DFT-PBEsol gives Au3O2 (space group R-3m) a calculated band gap of 0.0 eV.

vdW-DF3-opt2 gives B2TeSeS2 (space group P-1) a calculated band gap of 1.4 eV.

DFT-r2SCAN gives the (11-20) surface of LaZrSbO6 (space group P312) (slab thickness = 10.8 Å) a calculated band gap of 3.4 eV.

DFT-HSE06 predicts that a sheet of SnGeBi4Te8 (space group P2/m) (1 layer) has a calculated band gap of 1.0 eV.

DFT-HSE06 predicts that Ag2ClF2 (space group Fddd) has a calculated band gap of 0.0 eV.

MS2 predicts that the scandium aluminum silicide ScAl2Si2 (space group P-3m1) has a calculated band gap of 0.0 eV.

r2SCAN+rVV10 predicts that the niobium tungsten ruthenium oxide Nb2WRuO8 (space group Cmmm) has a calculated band gap of 0.0 eV.

DFT-HSE06 predicts that HfAu5 intermetallic (space group Cmmm) has a calculated band gap of 0.0 eV.

DFT-HSE06 gives a film, in (001) orientation, of cesium fluoride CsF2 (thickness ≈ 11 Å, Cl substituted for the outermost F) a calculated band gap of 0.0 eV.

As measured, bulk Ba2V2O7 (P-1) has a band gap of 3.09 eV (powder, UV-visible absorption edge). vdW-DF3-opt2 gives the (110) surface of barium vanadium oxide Ba2V2O7 (space group C2/m) (slab thickness = 12.3 Å) a calculated band gap of 3.5 eV.

LAK predicts that SrCaPdNiAs4 (space group P1) has a calculated band gap of 0.0 eV.

DFT-PBEsol predicts that Hf5NbB4 (space group P4/m) has a calculated band gap of 0.0 eV.

DFT-r2SCAN predicts that the hafnium cobalt silicide HfCoSi (space group P4/nmm) has a calculated band gap of 0.0 eV.

TASK predicts that AlGeSe (space group C2/m) has a calculated band gap of 1.6 eV.

HISS predicts that the (0001) surface of Pd2TeSe6 (space group P-31m) (slab thickness = 4.8 Å) has a calculated band gap of 0.9 eV.

DFT-HSE06 predicts that the (101) surface of hafnium tantalum germanide HfTa2Ge2 (space group P4/mbm) (slab thickness = 12.5 Å) has a calculated band gap of 0.0 eV.

DFT-r2SCAN gives the (11-20) surface of magnesium cadmium mercury telluride MgCd2HgTe4 (space group R3m) (slab thickness = 11.5 Å) a calculated band gap of 1.5 eV.

DFT-HSE06 predicts that Pb4MgSe5 (space group I4) has a calculated band gap of 1.4 eV.

DFT-r2SCAN gives the (001) surface of rubidium silver sulfide RbAgS3 (space group C2/c) (slab thickness = 10.5 Å) a calculated band gap of 1.7 eV.

DFT-HSE06 predicts that the (11-20) surface of Rh3Cu intermetallic (space group R-3m) (slab thickness = 6.7 Å) has a calculated band gap of 0.0 eV.

DFT-HSE06 predicts that the (11-20) surface of barium gold oxide BaAuO2 (space group P6_3/mmc) (slab thickness = 10.5 Å) (remark: doubtful: a missing or small moment may come from starting with too little spin, or none) has a calculated band gap of 0.0 eV.

HISS predicts that a film, in (11-20) orientation, of barium molybdenum fluoride BaMoF6 (thickness ≈ 11 Å, indices referred to the ordered cell, Br substituted for the outermost F) has a calculated band gap of 0.9 eV.

HSE12s gives the (11-20) surface of barium iridium palladium oxide BaIrPdO6 (space group P312) (slab thickness = 7.8 Å) (remark: doubtful: the run may have ended in a false, metastable or unconverged electronic or spin state) a calculated band gap of 1.1 eV.

TM predicts that Ca8BiSbTe4Br2 (space group C222) has a calculated band gap of 0.6 eV.

DFT-HSE06 gives the barium magnesium hydride Ba2MgH6 (space group P-3m1) a calculated band gap of 3.9 eV.

optB88-vdW predicts that a (110) film of YScIrZn (about 10 Å thick) has a calculated band gap of 0.0 eV.

DFT-HSE06 predicts that a film, in (100) orientation, of Ta2WMn intermetallic (thickness ≈ 9 Å, indexed as {110} in the underlying cubic cell, Fe substituted for the outermost Mn) has a calculated band gap of 0.0 eV.

optB86b-vdW gives the yttrium copper phosphide YCu4P2 (space group P4_2/mnm) a calculated band gap of 0.0 eV.

DFT-r2SCAN predicts that the (110) surface of Sc3Ir2Zn (space group P4/mmm) (9.0 Å film) has a calculated band gap of 0.0 eV.

HISS gives IrCo2NiGa4 intermetallic (space group R-3m) a calculated band gap of 0.0 eV.

DFT-HSE06 gives the (100) surface of LaAgOSe (space group P4/nmm) (slab thickness = 6.1 Å) a calculated band gap of 1.4 eV.

Experiment gives bulk CeNbO4 (monoclinic fergusonite, C2/c) a band gap of 3.25 eV (powder, 300 K, diffuse reflectance). DFT-PBEsol predicts that the (010) surface of CeNbO4 (space group C2/c) (16.8 Å film) has a calculated band gap of 0.0 eV.